r²SCAN predicts that TiRuIrAl (F-43m) has a lattice constant a of 6.061 Å, a density of 10.98 g/cm³, a mean distance to the nearest neighbour of 2.624 Å and a shortest distance between two atoms of 2.624 Å.
SevenNet-l3i5 (machine-learned potential) predicts that Ba2Zn (I4/mcm) has a bulk modulus of 18 GPa.
PBEsol+DMFT predicts that Sn_{Cr} in Cr2InTe4 (I4_1/amd) (1 in 8) has a largest lasting moment of a d shell in the paramagnet of 3.666 μB and a largest instantaneous moment of a d shell of 3.841 μB.
r²SCAN predicts that Cl substituting for Te (next to 1 Pt and 2 V) in a sheet of PtV2Te6 (1 in 18) has a substitution energy of -1.3 eV.
GGA-PBEsol gives the (0001) surface of CoNi2 (P-3m1) (12.0 Å film) a density of states within about 0.2 eV of the Fermi level of 1.274 states/eV per atom, a spin polarisation near the Fermi level of -74.26 % and a largest spin moment on one atom of 1.753 μB.
HSE gives the Rh7Ni2 (10-10) surface (P-31m) (7.9 Å film) a calculated band gap of 0.0 eV.
BLYP+U predicts that the thortveitite-type Mn2As2O7 (110) surface (5.2 Å film) (remark: not the ground state) has a net magnetic moment of 0.9 μB per atom.
HSE predicts that the Li2NiO3 (010) surface (C2/m) (8.4 Å film) has a largest spin moment on one atom of 1.028 μB.
HSE gives the (10-10) surface of ZrNiGa (P-62m) (11.8 Å film) (remark: doubtful: it includes the strain energy of another functional's geometry) a surface energy of 2.3 J/m².
HSE gives M-fergusonite LuNbO4 a lattice constant a of 6.986 Å, a lattice constant b of 10.86 Å and a lattice constant c of 5.039 Å. When it is measured, a = 6.981, b = 10.827, c = 5.041 Å (single crystal, single-crystal X-ray diffraction, on the paper's own axes).
HSE predicts that Pb_{Ge} (site 2 of 2) in BeZnGe2N4 (I-4) (1 in 10) has a calculated widest gap near the Fermi level of 3.115 eV and a calculated gap between filled and empty levels of 3.115 eV.
HSE predicts that neutral V_{Nb} in Ti5NbAl2C4 (P3m1) (48-atom cell, from the pure elements) (remark: doubtful: it includes the strain energy of another functional's geometry) has a formation energy of 5.2 eV.
r2SCAN+rVV10 gives neutral Mn_{Ru} (next to 12 Mn, 1 Nb and 3 Ru) in NbMn8Ru3 (P3m1) (36-atom cell) (remark: doubtful: the cells may be in different spin or electronic states, so their differences needn't come from the stated change) a net spin moment of the cell of 17.79 μB.
HSE12 predicts that Ga2SeSTe (Cc) has a calculated band gap of 3.1 eV.
optB88-vdW predicts that Mg_{Nb} (site 2 of 2) in monoclinic NbTe2 (1 in 9) (remark: doubtful: it includes the strain energy of another functional's geometry) has a substitution energy of 0.6 eV.
DSH gives tetragonal BaTiO3 (P4mm) a calculated widest gap near the Fermi level of 4.378 eV and a calculated gap between filled and empty levels of 4.378 eV. When it is measured, the band gap is 3.3 eV (n-type).